DFT results

MoO6TaV2 in R3, No. 146, 5 GPa; DFT-PBEsol (remark: doubtful: it relaxed to a cell whose proportions differ from the given one's by over 8%); volume: 10.1 Å3/atom
ordered In0.6Ga0.2Al0.2P in Cm, No. 8; DFT-PBEsol (remark: without LO-TO splitting); ω_max(Γ): 419 cm⁻¹
Rh2CuSi2 in P4/mbm; hybrid DFT (HSE06); computed E_gap: 0.00 eV
CuGaHg2SSeTe2 in P1, No. 1; PET-OMat-S (machine-learned potential); S-wave velocity of the polycrystalline material: 1.640 km/s; Debye temperature derived from elastic moduli: 179.6 K
Zn2Cd3SeS4 in Cm; DFT (LDA); volume: 22.4 Å3/atom
RbPtO6Cl in P312, +0.5% uniaxial strain along [0001]; r2SCAN0+SOC; computed E_gap: 4.38 eV
Ag3SO4F in P-43m; PBEsol+D3; reciprocal of the direction-averaged inverse hole effective mass: 1.346 m_0
Bi2MgO6 in P42/mnm, No. 136, (001)-plane biaxial strain: +0.5%; DFT-PBEsol; volume: 12.9 Å3/atom
CrB-type YSi in Cmcm, -0.8% uniaxial strain along [100]; DFT-PBEsol; lowest Γ-point phonon frequency excluding acoustic modes (imaginary reported as negative): 152.9 cm⁻¹
Al8CaCdO14 in C2, No. 5; DFT (LDA); E_f: -3.23 eV per atom
Mg2Zn3SSe4 in R3m; PET-OMat-S (machine-learned potential); C44: 17.29 GPa; Voigt-Reuss-Hill Poisson ratio ν_VRH: 0.318; aggregate compressional wave velocity VP: 4.461 km/s; S-wave velocity of the polycrystalline material: 2.307 km/s; Debye temperature derived from elastic moduli: 265.9 K
Ba3MgO4 in R-3c; r2SCAN+D4; volume: 18.7 Å3/atom
AlTe in R-3m, -0.75% biaxial strain in the (0001) plane; r2SCANh; computed minimum direct energy gap: 2.699 eV
Ag2LuSe6Sr2Y in Cm, No. 8; PET-MAD-S 1.6 (machine-learned potential); volume: 26.0 Å3/atom
lithium selenogallate in P3m1, No. 156; rev-vdW-DF2; volume: 23.7 Å3/atom; vs lab value: LiGaSe2 (Pna21): volume = 22.98 Å³/atom (diffraction)
ordered K1.5Na0.5ZnSe2 in Cm, No. 8; DFT (r2SCAN); E_f: -1.19 eV per atom